Computed values

With MS2, we obtain for defect chalcopyrite zinc selenogallate [I4̄, No. 82] an energy of formation of -0.64 eV per atom. Calculations on cesium triiodogermanate [R3m, No. 160] with r2SCANh yield an energy of formation of -0.95 eV per atom. Calculations on TlPbI3 [Cmcm] with r²SCAN yield an energy of formation of -0.77 eV per atom. With PBE+D3, we obtain for barium pentatitanate [P2₁/c, No. 14] an energy of formation of -3.12 eV per atom. Calculations on B₁₂Ga₃IK₃S₁₂Sm [P6₃22, No. 182] with HSEsol yield an energy of formation of -0.91 eV per atom. Calculations on TiCl4 [P21/c] with BEEF-vdW yield an energy of formation of -1.77 eV per atom. With revPBE, we obtain for ZrIr [Pm-3m] an energy of formation of -0.78 eV per atom. With r²SCAN, we obtain for mixed-valence perovskite AuCl₃Cs an energy of formation of -1.27 eV per atom. Calculations on ZrPd [Cmcm] with vdW-DF3-opt2 yield an energy of formation of -0.68 eV per atom. As measured, ZrPd (Cm) has a formation enthalpy of -122.6 kJ/mol (high-temperature mixing calorimetry at 1400 K). With revTPSS, we obtain for A15 AuTi₃ an energy of formation of -0.36 eV per atom. Calculations on B2 HfRu [Pm-3m] with r2SCAN-L yield an energy of formation of -0.81 eV per atom. Measurements on it find a formation enthalpy of -184 kJ/mol (by calorimetry). With r2SCAN0, we obtain for muriate of potash an energy of formation of -2.26 eV per atom. Experimentally, it has a formation enthalpy of -436.5 kJ/mol, or -2.262 eV/atom (298 K). With PBE0, we obtain for B₃Cr₅ [I4/mcm, No. 140] an energy of formation of 0.14 eV per atom. As measured, B3Cr5 (I4/mcm) has a formation enthalpy of -248.9 kJ/mol (tetragonal, 298 K). With PBE0, we obtain for 3R-zirconium(II) chloride an energy of formation of -1.85 eV per atom. Experimentally, ZrCl2 (phase not stated) has a formation enthalpy of -502 kJ/mol, or -1.734 eV/atom (298.15 K). With MS2, we obtain for rock-salt titanium(IV) carbide an energy of formation of -0.91 eV per atom. Experiment gives it a formation enthalpy of -185 kJ/mol (NaCl type, 298 K). With revPBE+D3, we obtain for Ba₃O₁₅Sr₂Ti₅ [C2/m, No. 12] an energy of formation of -3.11 eV per atom. Calculations on P-phase sodium metaniobate with MS2 yield an energy of formation of -2.57 eV per atom. Experiment gives NaNbO3 (Pbcm) a formation enthalpy of -1325 kJ/mol (rhombic, 298 K). With HSE06+D3, we obtain for dipotassium trimolybdate [C2/c, No. 15] an energy of formation of -1.99 eV per atom. Calculations on Na2O2 [P-62m] with r2SCAN0 yield an energy of formation of -1.17 eV per atom. In experiments on it, the formation enthalpy is -504.6 kJ/mol (298 K). With PET-OMATPES (a learned potential that was trained on r2SCAN), at its own relaxed structure and not DFT's, we obtain for YGa2 [P6/mmm] an energy of formation of -0.78 eV per atom. In the lab, YGa2 (P6/mmm) shows a formation enthalpy of -204 kJ/mol (give or take 0.024, by direct synthesis calorimetry). With BLYP, we obtain for rock-salt BaTe [Fm-3m] an energy of formation of -1.94 eV per atom. In experiments on BaTe (Fm-3m), the formation enthalpy is -269.6 kJ/mol. Calculations on braunite (Mn₇O₁₂Si) with r2SCAN+U yield an energy of formation of -2.23 eV per atom. Experiment gives it a formation enthalpy of -4260 kJ/mol (braunite, 298.15 K). With revPBE, we obtain for natrotantite (Na₂O₁₁Ta₄) an energy of formation of -2.59 eV per atom. With rVV10, we obtain for h-holmium manganite an energy of formation of -2.88 eV per atom. Calculations on wurtzite BeO [P63mc] with PBE yield an energy of formation of -2.73 eV per atom. Experiment gives it a formation enthalpy of -145.7 kcal/mol (bromellite). Calculations on K4Nb2S11 [Pca21] with RPBE yield an energy of formation of -0.89 eV per atom. Calculations on delta′-Al₃Li [Pm3̄m, No. 221] with HSE06+D3 yield an energy of formation of -0.11 eV per atom. Calculations on spodumene (AlLiO₆Si₂) with SCAN yield an energy of formation of -3.06 eV per atom. Measurements on it find a formation enthalpy of -730.1 kcal/mol, or -3.166 eV/atom (α spodumene, 298 K). With PBE+D3, we obtain for pyrite-type OsS2 [Pa-3] an energy of formation of -0.50 eV per atom. In experiments on it, the formation enthalpy is -147.7 kJ/mol (cubic, 298 K). Calculations on zircon-type lutetium vanadate with PBEsol yield an energy of formation of -3.04 eV per atom. With PBE+D3, we obtain for LaAl [Cmcm] an energy of formation of -0.41 eV per atom. Calculations on Lu5In3 [P63/mcm] with BLYP yield an energy of formation of -0.29 eV per atom.